crystal & space group & system & theory & remark & result & measured \\
\hline
V2LuLaO8 & #119 & 1 + 1 superlattice & WC & doubtful: it includes the strain energy of another functional's geometry & E_form -3.19 eV atom⁻¹ & - \\
BiSnSe3 & #11 & - & MS-B86bl & doubtful: it includes the strain energy of another functional's geometry & E_form -0.26 eV atom⁻¹ & - \\
ZnSnS2 & - & freestanding sheet, two layers, parallel, S over S & HSE06 & doubtful & vacuum work function 3.15 eV & - \\
neptunyl(VI) fluoride & - & freestanding sheet, two layers, parallel, O over O & PBEsol+U+SOC & - & ionisation energy 9.34 eV & - \\
PdPt2NiGe2 & P3m1 & - & PBEsol & - & density of states within about 0.4 eV of the Fermi energy 0.366 states/eV per atom & - \\
ordered Cd0.5Hg0.5Se0.25Te0.75 & #156 & 2 + 2 superlattice & Stillinger-Weber (force field) & - & C44 16.63 GPa; highest phonon frequency at q = 0 for the cell used in the calculation 234.8 cm⁻¹; VRH Poisson's ratio 0.318; polycrystalline longitudinal sound velocity 3.156 km s⁻¹; transverse sound velocity vt of the polycrystalline aggregate 1.631 km s⁻¹; Debye temperature ΘD from the average sound velocity 170.8 K & - \\
HfVS4 & P-3m1 & - & rVV10 & - & total magnetic moment per atom 0.17 μB/atom & - \\
ordered AlSe0.5S0.5 & #65 & 1 + 1 superlattice & HSE06 & - & volume 18.6 Å³/atom & - \\
AgRu4MoTi2 & #123 & - & r2SCAN & - & E_form -0.24 eV atom⁻¹ & - \\
Cr4BC & #125 & 1 + 1 superlattice & r²SCAN+rVV10 & - & E_form -0.04 eV atom⁻¹ & - \\
Hf2ZrSe & #63 & - & MS2 & - & density of states within about 0.4 eV of the Fermi energy 0.613 states/eV per atom & - \\
Ni2Co2ZrMg & #44 & 1 + 1 superlattice & EAM (force field) & - & bulk modulus B 151 GPa & - \\
rutile-type calcium chloride & - & - & PBEsol & - & volume 27.8 Å³/atom & CaCl2 (Pnnm): volume = 28.09 Å³/atom (diffraction) \\
PtCoMoFe & #129 & 1 + 1 superlattice & PBEsol+SOC & - & total magnetic moment per atom 0.90 μB/atom & - \\
ordered VCuAl0.5In0.5 & #99 & 1 + 1 superlattice & PBEsol & - & E_form -0.09 eV atom⁻¹ & - \\
Hf3Zr3FeSe2 & P31m & 2 + 2 superlattice & r2SCAN & - & density of states within about 0.4 eV of the Fermi energy 0.628 states/eV per atom & - \\
Cu2PtLa & #160 & - & r2SCAN & - & theoretical band gap Eg 0.00 eV & - \\
Al2SbAs & P-6m2 & 1 + 1 superlattice & HSE06 & - & volume 20.5 Å³/atom & - \\
AgCuRu2Mg4 & #123 & 1 + 1 superlattice & PBEsol & - & density of states within about 0.4 eV of the Fermi energy 0.489 states/eV per atom; GH 56.90 GPa; Hill Young's modulus EH 144.7 GPa; C11 174.8 GPa; C12 59.15 GPa; C13 84.38 GPa & - \\
molybdenum monoarsenide & #109 & - & PBEsol & - & C33 260.4 GPa; C44 83.99 GPa; VRH Poisson's ratio 0.305; polycrystalline longitudinal sound velocity 6.035 km s⁻¹; transverse sound velocity vt of the polycrystalline aggregate 3.196 km s⁻¹; Debye temperature ΘD from the average sound velocity 423.3 K & - \\
Hf4GaSn & P4/mcc & 1 + 1 superlattice & LAK & doubtful & n(193 nm) 2.516 & - \\
ordered Hf0.5Ti0.5V3 & #99 & 1 + 1 superlattice & PET-MAD-S 1.6 (machine-learned potential) & - & E_form 0.06 eV atom⁻¹ & - \\
Co2NiCuAl2In2 & Pmm2 & 1 + 1 superlattice & PBEsol & - & total magnetic moment per atom 0.05 μB/atom & - \\
AlFe3Ge2 & #123 & - & MS2 & - & density of states within about 0.4 eV of the Fermi energy 0.517 states/eV per atom & - \\